{"compound": "Ta3W2Mo", "space_group": "Cmmm", "system": "neutral Ta(W) defect (site 2 of 3), 36-atom cell", "method": "DFT (r2SCAN)", "N(E) within ~0.4 eV of EF [states/eV per atom]": 0.753}
{"compound": "(100) ScPd2In7 surface", "space_group": "I4/mmm", "system": "4.5 Å film", "method": "DFT (PBEsol)", "N(E) within ~0.2 eV of EF [states/eV per atom]": 0.710}
{"compound": "Sr2CrReO6", "space_group": "Fm-3m", "method": "DFT (PBEsol)", "remark": "doubtful", "computed band gap Eg [eV]": 0.00, "measured": "Sr2CrReO6 (Fm-3m): band gap 0.21 eV (film, optical absorption and electrical transport)"}
{"compound": "(010) TlCdSb surface", "space_group": "Pnma", "system": "9.9 Å film", "method": "hybrid DFT (HSE06)", "CBM depth below vacuum [eV]": 3.54}
{"compound": "WMo2Se2Te4", "space_group": "P3m1", "system": "P(Te) defect (site 2 of 4), 1 in 28", "method": "r2SCAN+rVV10", "net spin magnetisation per cell [μ_B]": 1, "maximum atom-resolved spin moment [μ_B]": 0.233}
{"compound": "PdAuAgCu", "space_group": "P4mm", "system": "Zn(Au) defect, 1 in 8", "method": "DFT (PBEsol)", "substitutional energy [eV]": -0.29}
{"compound": "In3AlAs4", "space_group": "Amm2", "system": "neutral As vacancy (next to 2 Al and 2 In), 32-atom cell, from the pure elements", "method": "DFT (r2SCAN)", "E_f [eV]": 3.50}
{"compound": "(110) La4PdAg3 surface", "space_group": "P4/mmm", "system": "10.6 Å film", "method": "r2SCAN+rVV10", "surface energy γ [J/m^2]": 0.94}
{"compound": "TiTaMo2", "space_group": "P4/mmm", "system": "neutral Ta vacancy, 32-atom cell", "method": "DFT (PBEsol)", "N(E) within ~0.4 eV of EF [states/eV per atom]": 1.068}
{"compound": "LaZrTaN3", "space_group": "P21/m", "system": "C substituting for N (4-fold site), 1 in 12", "method": "DFT (r2SCAN)", "substitutional energy [eV]": 2.25}
{"compound": "Fe2PtAl3", "space_group": "P4/mmm", "method": "DFT (r2SCAN)", "magnetic moment per atom [μB/atom]": 0.04}
{"compound": "(100) ScRh2Si2 surface", "space_group": "I4/mmm", "system": "7.9 Å film", "method": "r2SCAN+rVV10", "work function [eV]": 4.55}
{"compound": "6R-TaS2", "space_group": "R3m", "system": "Ca substituting for Ta (site 2 of 2), 1 in 8", "method": "rev-vdW-DF2", "N(E) within ~0.4 eV of EF [states/eV per atom]": 0.423}
{"compound": "La3Rh18Ga2Si10", "space_group": "C2", "system": "far pair", "method": "rev-vdW-DF2", "remark": "doubtful: it includes the strain energy of another functional's geometry", "pair interaction energy (negative = attractive) [eV]": 0.048}
{"compound": "K4Ag2Au2SeS3", "space_group": "Imm2", "method": "DFT (r2SCAN)", "cell volume per atom [Å^3/atom]": 25.5}
{"compound": "(100) β-MoB surface", "space_group": "Cmcm", "system": "7.8 Å film", "method": "DFT (r2SCAN)", "⟨dNN⟩ [Å]": 2.042, "height difference between the highest and lowest nuclei in the film [Å]": 6.216, "closest atom–atom distance [Å]": 1.778}
{"compound": "(110) NbVRu2 surface", "space_group": "P4/mmm", "system": "4.1 Å film", "method": "DFT (PBEsol)", "N(E) within ~0.2 eV of EF [states/eV per atom]": 1.437}
{"compound": "PtAg3", "space_group": "Pm-3m", "system": "Li substituting for Ag, 1 in 24", "method": "PET-OMAD-S (machine-learned potential)", "substitutional energy [eV]": -0.80}
{"compound": "(110) Pb3SnS2Se2 surface", "space_group": "P4/mmm", "system": "8.9 Å film", "method": "PET-OMat-S (machine-learned potential)", "surface energy γ [J/m^2]": 0.21}
{"compound": "(100) CdSe surface", "space_group": "Pmmn", "system": "8.6 Å film", "method": "hybrid DFT (HSE06)", "surface energy γ [J/m^2]": 0.27}
{"compound": "CoPt2Ni9", "space_group": "P-3m1", "method": "DFT (PBEsol)", "N(E) within ~0.4 eV of EF [states/eV per atom]": 1.436, "spin polarization near the Fermi level [%]": -58.38, "GH [GPa]": 104.6, "aggregate Young's modulus Y (VRH) [GPa]": 273.8, "Γ-point frequency of the computational cell's topmost phonon branch [1/cm]": 287.5, "maximum atom-resolved spin moment [μ_B]": 1.881}
{"compound": "(001) BaCuGa2 surface", "space_group": "Cmcm", "system": "10.6 Å film", "method": "DFT (r2SCAN)", "surface energy γ [J/m^2]": 0.87}
{"compound": "CsRbBr2F2", "space_group": "I4mm", "system": "Ba(Rb) defect, 1 in 5", "method": "DFT (PBEsol)", "net spin magnetisation per cell [μ_B]": 1, "maximum atom-resolved spin moment [μ_B]": 0.415}
{"compound": "Ba2F2BrI", "space_group": "P4mm", "system": "neutral V(Br) defect, 24-atom cell, from the pure elements", "method": "DFT (PBEsol)", "E_f [eV]": 4.17}